| formula | symmetry | case | method | result | experiment |
|---|---|---|---|---|---|
| HfFe₄As₂ | P4₂/mnm | - | r²SCAN | formation energy -0.28 eV/atom | - |
| Ti₅Co₆Al | Immm | - | r²SCAN | volume 13.0 Å³/atom | - |
| Y₃Ir₂Ge₂ | Pbcm | - | r²SCAN | formation energy -0.99 eV/atom | - |
| DySI | Pmmn | - | r²SCAN+rVV10 shifted to the HSE06 gap | refractive index at long wavelengths 2.18; electronic permittivity 4.75; refractive index at 589 nm 2.29; birefringence at long wavelengths 0.095; birefringence at 589 nm 0.121; Abbe number 15 | - |
| RaRuTeO₆ | P312 | - | r²SCAN | sizes of spin moments (with spin-orbit coupling, Ru) 1.15 μB | - |
| Ag₃NiSb₃S₈ | R3̄m | 121Sb Mössbauer parameters | r²SCAN | isomer shift against InSb (Sb) -5.79 mm/s; quadrupole coupling (Sb) -2.33 mm/s; field gradient Vzz (Sb) 5.30 ×10²¹ V/m²; field gradient's asymmetry (Sb) 0.51 | - |
| RbLiCu₂(SO₄)₂(OH)·H₂O | Cm | - | HSE06 | sizes of the largest moments within atomic spheres (Cu) 0.40 μB | - |
| LiPbUCl₆ | P3̄1c | - | r²SCAN+U | electrons per atom (filled shells, Pb 6s) 2.0; band centre from the valence band top (filled shells, Pb 6s) -8.27 eV; electrons per atom (filled shells, Pb 6p) 1.1; electrons per atom (filled shells, U 6d) 1.6; electrons per atom (filled shells, U 5f) 3.2; band centre from the valence band top (filled shells, U 5f) -0.10 eV | - |
| Ta₃V(PO₄)₆ | P1 | - | r²SCAN+U | electrons per atom (filled shells, O 2p) 5.0; band centre from the valence band top (filled shells, O 2p) -4.91 eV | - |
| La₂Ir₅P₃ | Ibam | - | r²SCAN | mean interband ε2 from 800 to 2500 nm 35 | - |
| Nb2MnRu | P4/mmm | - | r²SCAN | mean Bader basin volume (Nb) 13.8 Å³; mean Bader basin volume (Mn) 13.9 Å³; mean Bader basin volume (Ru) 18.4 Å³ | - |
| UCuP₂ | I4/mmm | - | r²SCAN | magnetic moment 0.57 μB/atom | saturation moment per atom 0.245 μB (single crystal, magnetisation) |